First-principles data

Crystal  Space group  Case  Method  Remark  Result  lab value
SnZnS₂  P-3m1  -  DFT (PBEsol)  -  lowest zone-center optical phonon frequency (negative if imaginary) -52.96 cm-1  -
Cd₃SbCl₃  Pm  -  MACE-MPA-0 (machine-learned potential)  -  shear modulus (VRH average) 4.46 GPa; Hill-averaged Young's modulus 12.17 GPa; highest Gamma-point phonon wavenumber of the calculated cell 215.7 cm-1; ν (Hill average) 0.363; vL (polycrystal) 2.421 km s⁻¹; aggregate shear-wave velocity VS 1.123 km s⁻¹  -
MnRu₃Ga₂  P-3m1  -  DFT (PBEsol)  -  elastic stiffness coefficient c13 146.6 GPa; elastic stiffness coefficient c33 424.6 GPa; elastic stiffness coefficient c44 108.5 GPa; highest spin moment of any atom 2.625 Bohr magnetons; ν (Hill average) 0.287; vL (polycrystal) 6.160 km s⁻¹  -
MgAl₂O₄ spinel  Fd-3m  uniaxial strain ∥ [110]: +1.6%  DFT (PBEsol)  -  lowest zone-center optical phonon frequency (negative if imaginary) 249.7 cm-1; κl,avg (300 K) 32.05 W/mK; average lattice thermal conductivity of the isotopically pure crystal at room temperature 32.41 W/mK  unstrained MgAl2O4 (spinel, Fd-3m): thermal conductivity = 14.6 W/(m K) (300 K)
W2CSi  Pmc21  -  hybrid DFT (HSE06)  -  atomic volume 12.5 A^3/atom  -
K₂FeGeTe₄  I-42m  -  DFT (PBEsol)  -  highest spin moment of any atom 3.237 Bohr magnetons  -
ZrZn5  Cmmm  -  hybrid DFT (HSE06)  -  atomic volume 16.2 A^3/atom  -
Na₂H₂ClF₃  Pm  -  M11-L  -  calculated smallest valence-to-conduction band gap at the same k-point 4.093 eV  -
AlS  R-3m  cell parameters taken from GaS  hybrid DFT (HSE06)  -  calculated band gap 2.00 eV  -
CrCl₃  R-3c  cell parameters taken from MoCl₃  LDA+U+SOC  -  net spin moment 0.00 μB per atom  unstrained CrCl3 (R-3): saturation moment per atom = 0.72 μB (in a saturating field, magnetometry)
ZrNb₄VN₆  R3  -  PET-OMat-S (machine-learned potential)  -  atomic volume 10.8 A^3/atom  -
Mg2Pd  I4/mmm  -  BEEF-vdW  -  density of states within about 0.2 eV of the Fermi energy 0.377 states/eV per atom; average vF 8.872 10⁵ m/s  -
CsAg₂CeCl₆  R3  -  PBE0  -  highest spin moment of any atom 0.981 Bohr magnetons  -
InAlSn2  P4/mmm  -  DFT (PBEsol)  -  density of states within about 0.2 eV of the Fermi energy 0.450 states/eV per atom; average vF 11.52 10⁵ m/s; unscreened plasma energy averaged over polarisation directions 9.760 eV; intraband plasma frequency ωp (E ∥ ab) 10.40 eV; unscreened plasma frequency along c 8.334 eV; mean ρ0 × λ over crystal directions 7.240 10⁻¹⁶ Ω m²  -
MoOBr₂Cl₂  P1  -  DD-PBE0  -  calculated band gap 1.80 eV  -
NaCl-type BaO  -  +0.5% (001) biaxial strain  rigid-ion Morse (force field)  -  elastic strain energy 0.479 meV per atom; mean in-plane normal stress in the tension-positive convention 0.727 GPa  -
Heusler MnCo₂Ge  -  at p = 7.5 GPa  optB88-vdW+SOC  -  net spin moment 1.25 μB per atom  MnCo2Ge (Heusler, Fm-3m) at ambient pressure: saturation moment per atom = 1.23 μB
ordered Mg₀.₅Zn₀.₅O  Cmmm  -1.5% (001) biaxial strain  DFT (PBEsol)  -  atomic volume 12.2 A^3/atom  -
AlSCl  P3m1  -  r2SCAN+D3(BJ)  -  atomic volume 23.0 A^3/atom  -
BaSrAuAs  F-43m  -  MACE-MPA-0 (machine-learned potential)  without LO-TO splitting  ω_max(Γ) 106 cm-1  -
Mg6GaAl  P4/mmm  -  DFT (PBEsol)  without LO-TO splitting  ω_max(Γ) 270 cm-1  -
Li₃InAg₂At₆  P31m  -  hybrid DFT (HSE06)  -  atomic volume 41.2 A^3/atom  -
CuIrGeS4  Imma  -  DFT (PBEsol)  -  K0 111 GPa  -
SbAlF6  R-3  -  DFT (PBEsol)  -  lowest zone-center optical phonon frequency (negative if imaginary) 95.98 cm-1  -